HSE predicts that Rb2YHfO3N (Cmce) has a theoretical min. direct gap of 3.64 eV.
G0W0@r²SCAN gives K6MgTa2(PO4)6 (P-3) a theoretical G0W0 band gap of 6.89 eV.
r²SCAN+rVV10 gives Hg5In2Te8 (I-4m2) a theoretical band gap of 0.43 eV. When Hg5In2Te8 (F-43m) is measured, the band gap is 0.7 eV (298 K).
r²SCAN predicts that the (411) facet of AgCd8 (I4/mmm) has a surface formation energy of 0.42 J m-2.
r²SCAN predicts that RbScZr2O2N2 (R3m) has a modulus of elasticity in shear of 89 GPa and a Young's modulus (Y) of 224 GPa.
GGA-PBEsol predicts that NdNiGe (I41md) (remark: 4f levels left out) has a theoretical band gap of 0.00 eV.
vdW-DF-cx gives BiSbSe2S2 (Cmc21) an interlayer sliding barrier of 2.13 meV/Å².
a hybrid's calculation of manganese's light (HSE06 ΔSCF on r²SCAN+U's structure, scaled to measurement) predicts that CaCdBe(SO4)F4 (I-4m2) (ion: Mn2+, site: Ca) has an emission energy Eem of Mn²⁺ of 2.68 eV.